When tetragonal Sn₂TiNbO₆ (space group P4/mmm, No. 123) is calculated with revTPSS (remark: doubtful: it includes the strain energy of another functional's geometry), the formation energy is -2.04 eV/atom.

When orthorhombic KLaTi₂O₆ (space group Amm2, No. 38) ((001) biaxial strain, ε = +1%) is calculated with DFT-PBEsol, the longest distance from O to its first shell of neighbours is 2.023 Å and the strain normal to the (001) plane is -0.668 %.

We ran DFT-PBE on orthorhombic BaMnSTe (space group Pmm2, No. 25) and found that its magnetic moment is 1.24 μB/atom.

We ran MACE-MPA-0+D3(BJ) (machine-learned potential) on tetragonal KLaHf₂O₆ (space group I4̄2m, No. 121) ([001] axis strained uniaxially by -1.5%) and found that its volume is 13.5 Å³/atom.

When tetragonal Ba₂TiPbO₆ (space group P4/mmm, No. 123) is calculated with DFT-PBEsol, the formation energy is -2.46 eV/atom.

We ran DFT-PBE on HfVSi2 (space group Pmmm) (remark: without LO-TO splitting) and found that its highest zone-center phonon is 382 cm-1.

We ran PBE+U on Ni2B2O5 (space group P-1) and found that its lattice constant a is 3.120 Å, its lattice constant b is 6.248 Å and its lattice constant c is 9.180 Å.

We ran DFT-PBEsol on Fe3CoNi8 (space group Pmmm) (-1.5% biaxial strain in the (100) plane) and found that its lattice constant a is 3.531 Å, its lattice constant b is 3.460 Å, its lattice constant c is 10.24 Å, its density is 9.234 g/cm³, its mean distance to the nearest neighbour is 2.426 Å and its shortest distance from Fe to its first shell of neighbours is 2.416 Å.

When TiO2 (space group Pca21) (on the lattice of ZrO2) is calculated with DFT-HSE06, the computed smallest direct gap is 3.708 eV. Experimentally, unstrained TiO2 (anatase, I41/amd) has a smallest direct gap of 3.5 eV.

We ran DFT-r2SCAN on trigonal Ba₃ZrHf₂O₉ (space group P3̄m1, No. 164) and found that its volume is 14.7 Å³/atom.

When orthorhombic CsPbI₃ (space group Amm2, No. 38) is calculated with rSCAN (remark: doubtful: it includes the strain energy of another functional's geometry), the formation energy is -1.29 eV/atom. In experiments on CsPbI3 (Pnma), the formation enthalpy is -538.9 kJ/mol (solution calorimetry in DMSO).

When monoclinic InGa₂Al₃N₆ (space group Cm, No. 8) ([100] axis strained uniaxially by -1.5%) is calculated with DFT-PBEsol, the longest distance from Ga to its first shell of neighbours is 1.967 Å and the mean transverse strain is 0.393 %.